{"compound": "B1 RbF", "measured": "volume = 22.43 Å³/atom (diffraction)", "method": "RPBE", "cell volume per atom [A^3/atom]": 25.6}
{"compound": "PbSb2O6", "space_group": "R3", "measured": "PbSb2O6 (P-31m): volume = 14.49 Å³/atom (diffraction)", "method": "PBE", "cell volume per atom [A^3/atom]": 16.1}
{"compound": "Co2NiAg2CuAl6", "space_group": "Pmm2", "method": "PBEsol", "cell volume per atom [A^3/atom]": 13.1}
{"compound": "Cd8S5Se3", "space_group": "Pm", "system": "-0.5% uniaxial strain along [001]", "method": "PET-MAD-S 1.6 (machine-learned potential)", "cell volume per atom [A^3/atom]": 26.5}
{"compound": "perovskite LaScO3", "measured": "volume = 13.31 Å³/atom (diffraction)", "method": "rev-vdW-DF2", "cell volume per atom [A^3/atom]": 13.3}
{"compound": "alpha-SnS", "space_group": "Pnma", "system": "+1.2% biaxial strain in the (100) plane", "measured": "unstrained SnS (Pnma): volume = 24.54 Å³/atom (diffraction)", "method": "LDA", "cell volume per atom [A^3/atom]": 23.4}
{"compound": "WO3 (tungsten oxide)", "space_group": "P-42_1m", "measured": "WO3 (P21/c): volume = 13.22 Å³/atom (diffraction)", "method": "MACE-MPA-0 (machine-learned potential)", "cell volume per atom [A^3/atom]": 14.5}
{"compound": "half-Heusler LuPtSb", "space_group": "F-43m", "method": "PBEsol", "cell volume per atom [A^3/atom]": 22.4}
{"compound": "intermetallic TiCoCuAl", "space_group": "P4mm", "system": "+1% uniaxial strain along [100]", "method": "r2SCAN", "cell volume per atom [A^3/atom]": 12.8}
{"compound": "Ge2CSe6", "space_group": "C222", "method": "LDA", "cell volume per atom [A^3/atom]": 29.6}
{"compound": "BaPbZrSnO6", "space_group": "P4mm", "method": "PBE", "cell volume per atom [A^3/atom]": 14.7}
{"compound": "SiC", "space_group": "Ama2", "measured": "SiC (R3m): volume = 10.35 Å³/atom (diffraction)", "method": "GFN1-xTB (tight binding)", "cell volume per atom [A^3/atom]": 12.0}
{"compound": "Heusler LiIrGa2", "measured": "volume = 13.53 Å³/atom (diffraction)", "method": "PBEsol", "cell volume per atom [A^3/atom]": 13.6}
{"compound": "Mo", "space_group": "Im-3m", "system": "+0.75% biaxial strain in the (001) plane", "measured": "unstrained Mo (Im-3m): volume = 15.57 Å³/atom (diffraction)", "method": "PBE", "cell volume per atom [A^3/atom]": 15.9}
{"compound": "ordered InP0.5Sb0.5", "space_group": "P3m1", "system": "-2.4% biaxial strain in the (10-10) plane", "method": "PBEsol", "cell volume per atom [A^3/atom]": 28.7}
{"compound": "WMoS2Te2", "space_group": "P-6m2", "system": "-0.5% uniaxial strain along [0001]", "method": "LDA", "cell volume per atom [A^3/atom]": 20.0}
{"compound": "BaBPF10", "space_group": "P-62m", "method": "PBE", "cell volume per atom [A^3/atom]": 15.6}
{"compound": "ZrTi3O8", "space_group": "C222", "system": "-0.8% uniaxial strain along [001]", "method": "PBE", "cell volume per atom [A^3/atom]": 12.4}
{"compound": "NaAgB2Se4", "space_group": "I422", "system": "at 2 GPa", "method": "PBEsol", "cell volume per atom [A^3/atom]": 17.5}
{"compound": "intermetallic Ni3Cu", "space_group": "I4/mmm", "system": "+3% uniaxial strain along [110]", "method": "PBE", "cell volume per atom [A^3/atom]": 11.2}
{"compound": "ordered Hf0.5Ti0.5S2", "space_group": "P-3m1", "method": "LDA", "cell volume per atom [A^3/atom]": 19.0}
{"compound": "La2ScAl3O9", "space_group": "Cmmm", "system": "at 4 GPa", "method": "MACE-MPA-0+D3(BJ) (machine-learned potential)", "cell volume per atom [A^3/atom]": 10.2}
{"compound": "Si2N2O", "space_group": "Cmc21", "measured": "volume = 11.82 Å³/atom (diffraction)", "method": "SevenNet-l3i5 (machine-learned potential)", "cell volume per atom [A^3/atom]": 12.2}
{"compound": "L12 AuCu3", "system": "at 8 GPa", "measured": "AuCu3 (Pm-3m) at ambient pressure: volume = 13.08 Å³/atom (diffraction)", "method": "PBE", "cell volume per atom [A^3/atom]": 12.9}